DFT results

crystal & space group & system & functional & remark & mean atomic volume [A^3/atom] & measured \\
\hline
AlNbO4 & Pmma & - & MACE-MPA-0 (machine-learned potential) & - & 13.6 & - \\
GaVGe$_{2}$ & #156 & - & GGA-PBE & - & 18.6 & - \\
VSi$_{3}$C$_{4}$ & #156 & - & PET-OMAD-S (machine-learned potential) & - & 10.6 & - \\
Mg$_{3}$RuC$_{4}$ & #71 & - & GGA-PBEsol & - & 11.0 & - \\
Ta4WTiC6 & P3m1 & - & PET-OMAD-S (machine-learned potential) & - & 10.7 & - \\
Y4AlN5 & I4/mmm & - & SevenNet-0 (machine-learned potential) & - & 13.8 & - \\
Cd$_{2}$Pb & #194 & under 6 GPa pressure & PET-OMat-S (machine-learned potential) & - & 24.0 & - \\
ditantalum pentoxide & #25 & (001) in-plane biaxial strain of +1.6% & SevenNet-l3i5 (machine-learned potential) & doubtful & 13.1 & unstrained Ta2O5 (Pmmm): volume 12.73 Å³/atom (diffraction) \\
VSe2 & P-3m1 & - & LDA & not the ground state & 18.1 & - \\
zirconium(IV) oxide & #137 & - & r²SCAN & - & 11.3 & volume 11.16 Å³/atom (diffraction) \\
hexagonal copper(II) sulphide & - & +3.6% uniaxial deformation along [0001] & MACE-MPA-0 (machine-learned potential) & - & 17.6 & unstrained CuS (P63/mmc): volume 17.01 Å³/atom (diffraction) \\
Pd$_{2}$B & #140 & - & GGA-PBE & - & 12.1 & Pd2B (Pnnm): volume 12.47 Å³/atom (diffraction) \\
Sn$_{4}$Si$_{4}$C$_{5}$Ge$_{3}$ & #156 & - & rev-vdW-DF2 & - & 17.3 & - \\
Ta$_{4}$CN$_{3}$ & #166 & under 2.5 GPa pressure & CHGNet 0.3.0 (machine-learned potential) & - & 10.9 & - \\
Ni4MnCu3 & I4/mmm & - & GGA-PBE & - & 11.5 & - \\
tantalum(IV) carbide & #194 & - & r2SCAN+D3(BJ)-ATM & - & 13.0 & TaC (Fm-3m): volume 11.04 Å³/atom (diffraction) \\
LiSbSe$_{2}$ & #8 & (001) in-plane biaxial strain of -3% & LDA & - & 21.3 & - \\
WMoO$_{6}$ & #99 & (001) in-plane biaxial strain of +1% & GGA-PBEsol & - & 14.1 & - \\
HfRhGe & #189 & - & LAK & - & 16.9 & - \\
rock-salt indium mononitride & #225 & - & r2SCAN+SOC & - & 12.6 & InN (P63mc): volume 15.39 Å³/atom (diffraction) \\
PbSnSSe & #160 & (0001) in-plane biaxial strain of +1.6% & LDA & - & 26.0 & - \\
Hg$_{2}$SSe & #160 & - & GGA-PBEsol & doubtful & 27.2 & - \\
TiSi$_{2}$O$_{6}$ & #5 & -1% uniaxial deformation along [010] & GGA-PBEsol & - & 14.6 & - \\
Cs2LiIrC6N6 & Fm-3m & +3.6% biaxial strain in the (001) plane & GGA-PBEsol & - & 20.1 & unstrained Cs2LiIrC6N6 (Fm-3m): volume 19.25 Å³/atom (diffraction) \\
LiZnSbS$_{4}$ & #82 & under 0.5 GPa pressure & MACE-MPA-0+D3(BJ) (machine-learned potential) & - & 22.2 & - \\
Ba2ZrTiO6 & P4/mmm & +1% uniaxial strain along [001] & PET-OMat-S (machine-learned potential) & - & 14.3 & - \\
Pb$_{2}$CO$_{2}$ & #119 & - & MACE-MPA-0+D3(BJ) (machine-learned potential) & - & 16.8 & - \\
Na2O & Pnma & +3% uniaxial strain along [100] & PET-OMAD-S (machine-learned potential) & - & 13.5 & unstrained Na2O (Fm-3m): volume 14.25 Å³/atom (diffraction) \\
Cu$_{2}$AuAl & #225 & under 2.5 GPa pressure & r²SCAN & - & 13.5 & - \\
GeSi$_{2}$ & #74 & under 3 GPa pressure & GFN1-xTB (tight binding) & - & 21.9 & - \\
body-centered cubic wolfram & - & (001) in-plane biaxial strain of -1.5% & GGA-PBE & - & 15.8 & unstrained W (Im-3m): volume 15.85 Å³/atom (diffraction) \\
RuVO$_{4}$ & #65 & (001) in-plane biaxial strain of +1% & GGA-PBEsol & - & 10.0 & - \\